Simulation summary

Within r²SCAN, CdI2-type MgCl$_2$ (+1% (0001) biaxial strain) is found to have a reciprocal of the direction-averaged inverse hole effective mass of 1.303 mₑ.
Cs$_2$SnCl$_3$I$_3$ [R3m, #160] was studied in GGA-PBEsol, where its formation energy equals -1.3 eV/atom.
LiO [P$\bar{6}$2m, #189] was studied in PET-OMat-S (machine-learned potential), where its volume equals 8 Å³/atom. Experimentally, LiO (P63/mmc) has a volume of 8.47 Å³/atom (diffraction).
VAlO$_3$ [R32, #155] (+1.5% (0001) biaxial strain, out-of-plane dimension fixed) was studied in GGA-PBEsol, where its calculated band gap E$_g$ equals 0.0 eV.
Within PBE+U, Eu$_3$Pt$_4$Ge$_{16}$ [I4/mmm, #139] is found to have a largest atomic spin magnetic moment of 6.750 μ_B.
ZrNbN$_2$ [Imma, #74] was studied in PET-MAD-S 1.6 (machine-learned potential), where its volume equals 11 Å³/atom.
Within PBE+D3(BJ), ReAsF [P$\bar{6}$m2, #187] is found to have an electronic density of states near the Fermi level (within about 0.2 eV) of 0.705 states/eV per atom.
TiAs [Fm$\bar{3}$m, #225] was studied in GGA-PBEsol, where its B$_0$ equals 128 GPa.
Within MACE-MPA-0 (machine-learned potential), ordered Ge$_{0.4}$Si$_{0.6}$O$_2$ [C2, #5] (-0.5% (001) biaxial strain) is found to have a strain energy E$_s$ of 0.279 meV/atom and a mean in-plane stress (negative in compression) of -0.404 GPa.
Within GGA-PBEsol, V$_3$N$_5$ [Cmcm, #63] (keeping the Ta$_3$N$_5$ lattice) is found to have a mean nearest-neighbour (NN) spacing of 1.783 Å and an avg. NN distance at the V site (6 neighbors) of 2.066 Å.
Within rigid-ion Morse (force field), ZrO2 [P42/nmc] (+1.2% uniaxial strain along [001]) (remark: doubtful: this method may have relaxed the cell to another structure than the given one; without LO-TO splitting) is found to have a highest-frequency Γ mode without LO–TO splitting of 717 cm⁻¹. Experimentally, unstrained ZrO2 (tetragonal, P42/nmc) has a highest zone-centre phonon of 648 cm⁻¹ (powder, Raman spectroscopy).
Within PW91, Ga2ScB3N6 [P3m1] is found to have a calculated band gap E$_g$ of 1.4 eV.
Within SevenNet-l3i5 (machine-learned potential), Sc$_2$In$_3$AlN$_6$ [Pm, #6] (+2% [100] uniaxial strain, lateral dimensions fixed) is found to have a strain energy E$_s$ of 3.883 meV/atom and a uniaxial stress σ (positive in tension) of 3.141 GPa.
Within GFN1-xTB (tight binding), 3C-SiC (external pressure of 6 GPa) is found to have a calculated smallest valence-to-conduction band gap at the same k-point of 3.864 eV. As measured, SiC (cubic, F-43m) at ambient pressure has a smallest direct gap of 6.0 eV (300 K).
Within PET-MAD-S 1.6 (machine-learned potential), Be$_2$Cd$_2$SeTe$_3$ [R3m, #160] is found to have a c$_{44}$ of 20.51 GPa, a ν$_{VRH}$ of 0.292, a longitudinal sound velocity v$_l$ (polycrystalline) of 3.799 km/s, a transverse acoustic velocity v$_T$ in polycrystalline form of 2.060 km/s and a Debye temperature from elastic wave velocities of 228.0 K.
Within HSE06@PBE, TlI [Fm-3m] (-0.5% biaxial strain in the (001) plane) is found to have a calculated smallest valence-to-conduction band gap at the same k-point of 2.692 eV. When unstrained TlI (Cmcm) is measured, the band gap is 2.87 eV (single crystal, 2 K, polarised reflectance).
VIr5Ag2B2 [P4/mbm] was studied in GGA-PBE, where its largest atomic spin magnetic moment equals 0.000 μ_B.
PbMg$_3$S$_4$ [R3m, #160] was studied in GGA-PBE (remark: doubtful: it includes the strain energy of another functional's geometry), where its formation energy equals -1.1 eV/atom.
SnZnO$_2$ [R3m, #160] was studied in GGA-PBEsol, where its reciprocal of the direction-averaged inverse hole effective mass equals 0.635 mₑ.
antifluorite K$_2$Te (strained +6.75% in shear between [001] and [110]) was studied in WC (remark: doubtful), where its reciprocal of the direction-averaged inverse hole effective mass equals 2.195 mₑ.
PbGeSeTe [P4/mmm, #123] was studied in PET-OMat-S (machine-learned potential), where its volume equals 30 Å³/atom.
PbSb2O6-type CaSb$_2$O$_6$ [P$\bar{3}$1m, #162] (uniaxially strained by +0.75% along [1$\bar{1}$00]) was studied in GGA-PBEsol, where its lattice parameter along the a axis equals 5.296 Å, its lattice parameter c equals 5.014 Å, its mass density equals 5.204 g/cc, its mean nearest-neighbour (NN) spacing equals 2.047 Å, its minimum distance from Ca to its nearest neighbors equals 2.393 Å and its maximum distance from Ca to its first-shell neighbors equals 2.400 Å. In the lab, unstrained CaSb2O6 (PbSb2O6 type, P-31m) shows a = 5.23, c = 5.02 Å.
Within r²SCAN, TaWO5 [Amm2] (remark: doubtful: it includes the strain energy of another functional's geometry) is found to have a formation energy of -2.6 eV/atom.
Cd$_6$STe$_5$ [P$\bar{4}$m2, #115] was studied in r²SCAN, where its CBM effective mass equals 0.09 mₑ.
In5N2Sb3 [I-4m2] (-0.8% biaxial strain in the (001) plane) was studied in revPBE+D3(BJ), where its electronic density of states near the Fermi level (within about 0.2 eV) equals 0.388 states/eV per atom.
HfZrSi2O8 [I-4m2] was studied in PET-OMat-S (machine-learned potential), where its volume equals 11 Å³/atom.
Within GGA-PBEsol, sinoite (Si$_2$N$_2$O) (-0.8% (001) biaxial strain) is found to have a CBM effective mass of 0.46 mₑ.
ordered Ta$_{0.25}$Nb$_{0.75}$N [R$\bar{3}$m, #166] was studied in GGA-PBE, where its electronic density of states near the Fermi level (within about 0.2 eV) equals 0.442 states/eV per atom.
Within HSE06@PBE, vacancy-ordered double perovskite Cs2TeCl6 [Fm-3m] (-1.5% uniaxial strain along [110], other dimensions held) is found to have a calculated smallest valence-to-conduction band gap at the same k-point of 3.597 eV.
Within GGA-PBE, RuPt$_2$Ni$_2$Si$_4$ [P3m1, #156] is found to have a mass density of 8.897 g/cc, a mean nearest-neighbour (NN) spacing of 2.369 Å, a lattice parameter along the a axis of 3.963 Å, a lattice parameter c of 9.895 Å and an avg. NN distance at the Ru site (8 neighbors) of 2.525 Å.
θ-CuGa2 [P4/mmm] (+4.5% biaxial strain in the (001) plane) was studied in GGA-PBEsol, where its minimum optical phonon frequency ω$_{min}$ at the Γ point (imaginary modes negative) equals 66.84 cm⁻¹.
Within GGA-PBEsol, Pb2ZrTiO6 [Pmm2] (remark: doubtful) is found to have a reciprocal of the direction-averaged inverse hole effective mass of 0.519 mₑ.